Simulation summary

Compound	Space group	System	Method	Volume [Å³ per atom]	expt.
MgGa$_2$GeO$_6$	R3, no. 146	-	r²SCAN	10	-
Ti$_3$Mo$_4$	I4/mmm, no. 139	at 2.5 GPa	PET-OMat-S (machine-learned potential)	16	-
Cu3Sn	P63/mmc	-	PET-OMAD-S (machine-learned potential)	14	Cu3Sn (Cmcm): volume 14.29 Å³/atom (293 K, diffraction)
Ti$_3$Pt$_2$Cu$_2$Al	Pmm2, no. 25	-	GGA-PBEsol	15	-
Zn$_4$S$_2$SeTe	Pm, no. 6	-0.8% biaxial strain in the (001) plane	PET-OMAD-S (machine-learned potential)	22	-
YTeF	P6$_3$/mmc, no. 194	+1.2% uniaxial strain along [11-20]	r²SCAN	25	-
Ni$_4$In$_2$SnSb	Pm, no. 6	-	HSE06	16	-
Ca$_3$SnF$_2$	Cmcm, no. 63	at 1 GPa	PET-OMat-S (machine-learned potential)	23	-
Ni$_2$AuSn	Ama2, no. 40	at 4 GPa	HSE06	14	-
Ni$_3$HgAlGa	Pmmm, no. 47	+1% biaxial strain in the (001) plane	MACE-MPA-0 (machine-learned potential)	13	-
TiFeCoGe	F$\bar{4}$3m, no. 216	-	LDA	12	-
TiMoTaO$_6$	P$\bar{3}$1c, no. 163	-3% uniaxial strain along [11-20]	SevenNet-0 (machine-learned potential)	12	-
Nb2ZnAl3	R-3m	-	MACE-MPA-0 (machine-learned potential)	16	-
Mo$_4$RhPt$_2$Ni	Amm2, no. 38	-	GGA-PBEsol	14	-
In3Al2Sb2As3	Imm2	+3% biaxial strain in the (010) plane	r²SCAN	30	-
NiAs-type BeTe	-	-	PET-OMAD-S (machine-learned potential)	19	-
FePdS2	P-6m2	-	GGA-PBEsol	15	-
ZnTe	R$\bar{3}$m, no. 166	-	rev-vdW-DF2	28	ZnTe (F-43m): volume 28.22 Å³/atom (diffraction)
Ta$_3$NbN$_5$	Cm, no. 8	-	GGA-PBEsol	11	-
BaSrAgBi	F$\bar{4}$3m, no. 216	-	AM05	34	-
Ba2HfSTe2Se	Immm	+1.6% biaxial strain in the (010) plane	CHGNet 0.3.0 (machine-learned potential)	34	-
Li14Mn2O9	P-3	+1% biaxial strain in the (0001) plane	r²SCAN+rVV10	9	-
CaRu$_4$Sb$_{12}$ skutterudite	-	-	GGA-PBEsol	23	-
Hf$_3$PbO	Cmcm, no. 63	-2% biaxial strain in the (010) plane	GGA-PBEsol	18	-
PbHgSSe	P3m1, no. 156	-	MACE-MPA-0 (machine-learned potential)	33	-
WNb$_2$S$_6$	P$\bar{6}$m2, no. 187	at 2 GPa	rev-vdW-DF2	18	-
FeB-type MnB	-	+0.75% biaxial strain in the (010) plane	GGA-PBEsol	8	unstrained MnB (Pnma): volume 8.58 Å³/atom (diffraction)
Ru$_2$NiAl$_3$	P4/mmm, no. 123	-0.8% uniaxial strain along [001]	GGA-PBEsol	13	-
Co$_3$AgCu$_4$	P2/m, no. 10	-	GGA-PBEsol	12	-
SrAuO$_2$	R$\bar{3}$m, no. 166	-	r²SCAN-L	20	-
Ir$_3$CuZn$_4$	Fmmm, no. 69	-	SevenNet-0 (machine-learned potential)	14	-
Ta$_2$Ru	C2/m, no. 12	-1.2% uniaxial strain along [100]	GGA-PBEsol	16	-